Experiment gives PtSn4 (Ccce) a band gap of 0 eV (orthorhombic PtSn4 type, metallic, no gap). DFT-PBEsol predicts that PtSn₄ (space group Ccce) has a calculated band gap of 0.00 eV.
DFT (r2SCAN) gives WPt₇ (space group Fm3̄m) (remark: without LO-TO splitting) a highest zone-center phonon of 193 cm⁻¹.
PBEsol+SOC gives LiFeHfSnO₆ (space group R3) (remark: not the ground state) a largest spin moment on one atom of 3.989 μB and a largest orbital moment on one atom, in size of 0.017 μB.
PET-OMat-S (machine-learned potential) gives V₉Cr₄ (space group R3̄m) a formation energy of 0.26 eV per atom.
When unstrained LaNiO3 (R-3c) is measured, the volume is 11.30 Å³/atom (diffraction). DFT (r2SCAN) predicts that LaNiO₃ (space group R3̄c) ([11̄00] axis strained uniaxially by +1.2%) has a volume of 11.1 Å³ per atom.
PBEsol+DMFT gives Mn₃CuAl₄ (space group Pmmm) (ε_biax = +1.2% in the (001) plane) a calculated band gap of 0.00 eV.
RPA@r2SCAN predicts that ZrRh2Cu (space group I4/mmm) has a formation energy of -0.56 eV per atom.
revTPSS predicts that ZrSnPtS6 (space group P3m1) (+0.5% biaxial strain in the (0001) plane) has a calculated smallest direct gap of 1.323 eV.